Simulation summary

As measured, Mn3 O6 W1 (Ni3TeO6-type, R3) has an ordered moment of 4.2 μB (for Mn, 5 K, neutron powder diffraction). When Mn3 O6 W1 in Pc is calculated with r2SCAN+U, the largest atom-resolved magnetic moment is 4.16 Bohr magnetons, the saturation magnetization is 0.00 T and the E(lowest non-FM order) − E(FM) is -27 meV per magnetic atom. We ran r2SCAN+U on O5 V1 Y2 in C2/c (remark: the magnetic order is undecided) and found that its largest atom-resolved magnetic moment is 0.71 Bohr magnetons, its saturation magnetization is 0.10 T and its E(lowest non-FM order) − E(FM) is 0.0 meV per magnetic atom. We ran r²SCAN on Al1 Co4 La2 in P-6m2 (remark: the magnetic order is undecided) and found that its largest atom-resolved magnetic moment is 1.92 Bohr magnetons, its saturation magnetization is 0.00 T, its abs(P(E_F)) is 0.00 % and its E(lowest non-FM order) − E(FM) is -1 meV per magnetic atom. We ran r²SCAN on Co1 Cr1 P1 in Pnma (remark: the magnetic order is undecided) and found that its largest atom-resolved magnetic moment is 2.87 Bohr magnetons, its saturation magnetization is 0.48 T, its abs(P(E_F)) is 6 % and its E(lowest non-FM order) − E(FM) is -69 meV per magnetic atom. When Co3 O7 Pd2 in P3 is calculated with r²SCAN, the largest atom-resolved magnetic moment is 2.53 Bohr magnetons, the saturation magnetization is 0.11 T, the abs(P(E_F)) is 56 % and the E(lowest non-FM order) − E(FM) is 4 meV per magnetic atom. We ran r2SCAN+U on Cd1 Ho1 Mn1 O6 Sc1 in P4/nmm (remark: 4f moments left out) and found that its largest atom-resolved magnetic moment is 2.47 Bohr magnetons, its saturation magnetization is 0.00 T and its E(lowest non-FM order) − E(FM) is -17.4 meV per magnetic atom. When Na1 O8 Ru3 in P-3m1 is calculated with r²SCAN (remark: the magnetic order is undecided), the largest atom-resolved magnetic moment is 1.20 Bohr magnetons, the saturation magnetization is 0.00 T and the E(lowest non-FM order) − E(FM) is -1 meV per magnetic atom. When K2NiC25N(PF6)F4 in P1 is calculated with r2SCAN+rVV10 (remark: the magnetic order is undecided), the largest atom-resolved magnetic moment is 1.64 Bohr magnetons. When Cu1 Li1 Ni3 O8 in R-3m is calculated with r2SCAN+U, the largest atom-resolved magnetic moment is 1.02 Bohr magnetons, the saturation magnetization is 0.00 T and the E(lowest non-FM order) − E(FM) is -36 meV per magnetic atom. When Er2Fe6Co6P7 in P-6 is calculated with r²SCAN (remark: 4f moments left out), the largest atom-resolved magnetic moment is 2.31 Bohr magnetons, the saturation magnetization is 0.18 T, the abs(P(E_F)) is 67 % and the E(lowest non-FM order) − E(FM) is -94 meV per magnetic atom. When Fe2 Ga1 Ge2 La2 Si1 in P1 is calculated with r²SCAN, the largest atom-resolved magnetic moment is 2.61 Bohr magnetons, the saturation magnetization is 0.00 T, the abs(P(E_F)) is 0.00 % and the E(lowest non-FM order) − E(FM) is -6.5 meV per magnetic atom. When Fe3 K2 Na1 O6 in Cmc2₁ is calculated with r2SCAN+U, the largest atom-resolved magnetic moment is 3.69 Bohr magnetons, the saturation magnetization is 0.00 T and the E(lowest non-FM order) − E(FM) is -256 meV per magnetic atom. We ran r²SCAN on Fe3N3H2 in P1 and found that its largest atom-resolved magnetic moment is 3.25 Bohr magnetons, its saturation magnetization is 0.00 T and its E(lowest non-FM order) − E(FM) is -301.9 meV per magnetic atom. We ran r²SCAN on Li4Ba4TiB30 in P4/m and found that its largest atom-resolved magnetic moment is 0.78 Bohr magnetons, its saturation magnetization is 0.00 T, its abs(P(E_F)) is 0.00 % and its E(lowest non-FM order) − E(FM) is -20.2 meV per magnetic atom. When Bi2Cu2O5 in Ibam is calculated with r2SCAN+rVV10, the largest atom-resolved magnetic moment is 0.56 Bohr magnetons, the saturation magnetization is 0.00 T and the E(lowest non-FM order) − E(FM) is -79.9 meV per magnetic atom. When C2 Cu1 Ni2 in R-3m is calculated with r2SCAN+rVV10 (remark: the magnetic order is undecided), the largest atom-resolved magnetic moment is 0.82 Bohr magnetons, the saturation magnetization is 0.00 T, the abs(P(E_F)) is 0.00 % and the E(lowest non-FM order) − E(FM) is -2 meV per magnetic atom.